Simulation summary

V11SiO24 (P-1) by r2SCAN+U → volume per atom 9.7 Å³/atom
Pb2Tl2O3 (I213) by DFT-r2SCAN → volume per atom 28.3 Å³/atom
ordered Mg0.5Zn0.5S (P-4m2) by DFT-HSE06 → volume per atom 21.3 Å³/atom
In2BaAs2 (P63/mmc) by HSE06+D3 → volume per atom 28.7 Å³/atom
cubic boron arsenide by DFT-r2SCAN → volume per atom 13.7 Å³/atom; vs experiment: volume 13.63 Å³/atom (diffraction)
WTeI (F-43m) by r2SCAN+rVV10 → volume per atom 27.0 Å³/atom
ruthenium monoboride (I41md) by DFT-r2SCAN → volume per atom 10.1 Å³/atom
SrFe2O4 (P21/c) by DFT-r2SCAN → volume per atom 14.0 Å³/atom; vs experiment: volume 14.32 Å³/atom (diffraction)
Ba2Te7O16 (P1) by DFT-r2SCAN → volume per atom 18.4 Å³/atom
V6Bi (P4/nmm) by DFT-r2SCAN → volume per atom 16.3 Å³/atom
GaCo3Cu4O8 (R-3m) by r2SCAN+U → volume per atom 10.1 Å³/atom
BiTlGe2Te6 (R3) by r2SCAN+rVV10 → volume per atom 32.8 Å³/atom
TaHfBa2O6 (Fm-3m) by r2SCAN+rVV10 → volume per atom 14.0 Å³/atom
Pt2Co (Cmcm) by DFT-r2SCAN → volume per atom 14.1 Å³/atom
BeSiS3 (I-42d) by r2SCAN+rVV10 → volume per atom 17.9 Å³/atom
Ni3Mn2Sb2 (Immm) by DFT-r2SCAN → volume per atom 15.5 Å³/atom
Sn2Au7Ca3Ge2 (Imm2) by DFT-r2SCAN → volume per atom 21.1 Å³/atom
Cs4BiFeO6 (Pmmn) by r2SCAN+U → volume per atom 21.2 Å³/atom
GaLiRb2F6 (Fm-3m) by DFT-r2SCAN → volume per atom 13.6 Å³/atom; vs experiment: GaLiRb2F6 (R-3m): volume 14.17 Å³/atom (diffraction)
RuCa4Si (Cm) by DFT-r2SCAN → volume per atom 30.6 Å³/atom
gallium(III) selenide (C2/m) by r2SCANh → volume per atom 22.8 Å³/atom; vs experiment: Ga2Se3 (Cc): volume 24.56 Å³/atom (diffraction)
Ta2Ti3Ge3 (P63/mcm) by DFT-r2SCAN → volume per atom 16.7 Å³/atom
PtLa4CSe2 (R-3m) by DFT-r2SCAN → volume per atom 26.6 Å³/atom
Al3Hf3C5 (P63/mmc) by DFT-r2SCAN → volume per atom 11.9 Å³/atom